DFT (r2SCAN) run on tetragonal Rh4Ni [#87] finished: average DOS within approximately ±0.4 eV of the Fermi level = 1.466 states/eV per atom
DFT (PBEsol) run on monoclinic Hf6NbC4N3 [#8], neutral vacant Hf site (Va_Hf) (site 5 of 6), 42-atom cell finished: average DOS within approximately ±0.4 eV of the Fermi level = 0.225 states/eV per atom
DFT (PBEsol) run on tetragonal spinel ZnV2O4 (remark: not the ground state) finished: average DOS within approximately ±0.4 eV of the Fermi level = 0.651 states/eV per atom, spin polarization near E_F = 71.70 %, maximum spin magnetic moment on a single atom = 1.504 Bohr magnetons [experimental value: ordered moment = 0.65 μB (for V, 1.8 K, neutron powder diffraction)]
DFT (PBEsol) run on tetragonal Ta5Ru3 [#123] finished: average DOS within approximately ±0.4 eV of the Fermi level = 0.979 states/eV per atom
DFT (PBEsol) run on HfNbAg, (100) surface slab, about 8 Å thick, with Li for the outermost Ag finished: nearest-neighbor distance averaged over all atoms = 2.799 Å, thickness t measured between outermost atomic centres = 7.530 Å, shortest interatomic distance between a substituted site and the remainder of the film = 2.871 Å
DFT-LDA run on ilmenite-type ZnGeO3, (10-11) face, 12.4 Å film finished: ionisation energy = 7.1 eV
hybrid DFT (HSE06) run on tetragonal In4NPAs2 [#111], neutral vacant N site (Va_N), 32-atom cell finished: average DOS within approximately ±0.4 eV of the Fermi level = 0.128 states/eV per atom
DFT (r2SCAN) run on orthorhombic Cu2CdHfS4 [#42] finished: average volume per atom = 21 A^3/atom
HISS run on monoclinic Ta2Te3 [#12], 2D form, 2 layers finished: average DOS within approximately ±0.2 eV of the Fermi level = 0.244 states/eV per atom
DFT (r2SCAN) run on tetragonal Sn3Ge5 [#115], neutral interstitial H atom (H_i), 32-atom cell finished: average DOS within approximately ±0.4 eV of the Fermi level = 0.117 states/eV per atom
DFT (PBEsol) run on orthorhombic Mg3Pb5S8 [#38], Be incorporated on the Mg sublattice (Be_Mg) (site 1 of 2), 1 in 6 (remark: doubtful: it relaxed to a cell whose proportions differ from the given one's by over 8%) finished: substitutional energy = 1.8 eV
AK13 run on tetragonal BaTiO3 [P4mm], Mg substituting for Ti, 25% Mg finished: total magnetization of the cell = 2.003 Bohr magnetons, maximum spin magnetic moment on a single atom = 0.184 Bohr magnetons
DFT (r2SCAN) run on tetragonal Ti3Ru2 [#123], (110) face, 8.6 Å film finished: average DOS within approximately ±0.2 eV of the Fermi level = 0.689 states/eV per atom
hybrid DFT (HSE06) run on orthorhombic Ti6InBi [#38], neutral vacant Bi site (Va_Bi), 32-atom cell, from the pure elements (remark: doubtful: it includes the strain energy of another functional's geometry) finished: E_form = 3.9 eV
r2SCAN+rVV10 run on CoGa2 [Cmcm], (001) surface, 22.4 Å film finished: computed E_gap = 0.0 eV
optPBE-vdW run on rhombohedral Cd3Zn2S2Se3 [#160], (11-20) face, 8.2 Å film finished: electron affinity (EA) = 4.4 eV
hybrid DFT (HSE06) run on monoclinic Zn4HfSnO8 [#10], neutral vacant O site (Va_O) (next to 2 Hf and 2 Zn), 28-atom cell, from the pure elements (remark: doubtful: it includes the strain energy of another functional's geometry) finished: E_form = 5.4 eV
v2-sregTM run on rhombohedral Y5N [#166] finished: average DOS within approximately ±0.2 eV of the Fermi level = 1.075 states/eV per atom
DFT (PBEsol) run on tetragonal NbNi8 [#139], (100) face, 7.5 Å film finished: surface energy = 2.8 J m⁻²
MS-PBEl run on rhombohedral LaRhCuZn [#160], (11-20) face, 6.4 Å film finished: work function φ = 3.4 eV
hybrid DFT (HSE06) run on trigonal CdGa2HfO6 [#164], (10-10) face, 8.9 Å film finished: nearest-neighbor distance averaged over all atoms = 1.941 Å, height difference between the highest and lowest nuclei in the film = 8.086 Å, closest atom–atom distance = 1.751 Å
DFT (r2SCAN) run on Pb3Se2Te [P-3m1] finished: cell parameter a = 4.453 Å, lattice parameter c = 10.90 Å
DFT (PBEsol) run on tetragonal TiRu2Ni3Al4 [#99] finished: second-order elastic constant C33 = 280.9 GPa, second-order elastic constant C44 = 106.9 GPa, Poisson's ratio (Hill) = 0.285, longitudinal wave velocity of the polycrystalline aggregate = 6.714 km/s, v_t (polycrystal) = 3.681 km/s, θ_D from elastic constants = 524.4 K
hybrid DFT (HSE06) run on trigonal Ti8C3P2N3 [#164] finished: average DOS within approximately ±0.4 eV of the Fermi level = 0.234 states/eV per atom, Voigt–Reuss–Hill shear modulus = 173.1 GPa, Hill-averaged Young's modulus = 421.3 GPa, second-order elastic constant C11 = 442.7 GPa, second-order elastic constant C12 = 135.1 GPa, second-order elastic constant C13 = 150.3 GPa